Computed values

Compound & Space group & System & Method & Mean atomic volume [A^3/atom] & experimental value \\
\hline
cadmium mercury zinc sulfide CdHgZnS₃ & #8 & - & DFT-r2SCAN & 23.5 & - \\
La₂TeS & #194 & - & LAK & 31.2 & - \\
MgSbO₂F & #11 & ε_[001] = -2%, uniaxial & r²SCAN+rVV10 & 13.1 & - \\
Ti-Ta-W compound Ti₂TaW₅ & #12 & (001)-plane biaxial strain: +3% & PET-OMAD-S (machine-learned potential) & 16.2 & - \\
magnesium zinc oxide MgZn₅O₆ & #164 & under 12 GPa pressure & HSEsol & 9.0 & - \\
Al₆PAs₂Sb₃ & #156 & (0001)-plane biaxial strain: +0.75% & SCAN+rVV10 & 25.7 & - \\
barium strontium oxide BaSrO₂ & #51 & - & DFT-PBEsol & 18.4 & - \\
PtTeSe & #31 & - & r²SCAN+SOC & 23.5 & - \\
Hf-Mo-Pd compound Hf₂MoPd & #123 & - & vdW-DF3-opt1 & 17.7 & - \\
Zn4AsPN6 & Cm & +1% biaxial strain in the (010) plane & DFT-PBEsol & 11.0 & - \\
HfMoNi6 & P-6m2 & - & PET-OMat-S (machine-learned potential) & 12.3 & - \\
barium bismuth telluride BaBi₂Te₄ & #166 & - & DFT (LDA) & 34.9 & - \\
silver gold oxide Ag₃AuO₂ & #166 & - & MACE-MPA-0 (machine-learned potential) & 18.6 & - \\
magnesium lanthanum palladium germanide MgLaPd₂Ge & #119 & - & DFT (LDA) & 19.3 & - \\
Cd3HgS3Se & Pm & - & SevenNet-l3i5 (machine-learned potential) & 27.4 & - \\
Li₄AuNI₂ & #71 & - & PET-MAD-S 1.6 (machine-learned potential) & 21.4 & - \\
Rb2ZnGeSe4 & I-42m & - & rSCAN & 28.4 & - \\
cesium thallium bromide CsTlBr₂ & #166 & - & DFT-PBEsol & 40.5 & - \\
Al-Cu compound AlCu & #191 & ε_[11̄00] = +1.2%, uniaxial & DFT-r2SCAN & 15.0 & unstrained AlCu (C2/m): volume = 14.03 Å³/atom (diffraction) \\
Nb-W-Ir compound NbW₂Ir₃ & #123 & - & DFT-PBEsol & 15.0 & - \\
L12 Pt₃Cd & - & (001)-plane biaxial strain: +0.8% & r²SCAN+SOC & 16.1 & - \\
indium aluminum sulfide InAl₂S₃ & #12 & - & PET-OMat-S+D3(BJ) (machine-learned potential) & 23.3 & - \\
layered perovskite K₂SrTa₂O₇ & - & under 9 GPa pressure & DFT (LDA) & 12.9 & K2SrTa2O7 (I4/mmm) at ambient pressure: volume = 14.42 Å³/atom (diffraction) \\
Ba₄N₂HCl & #166 & - & DFT-r2SCAN & 25.9 & - \\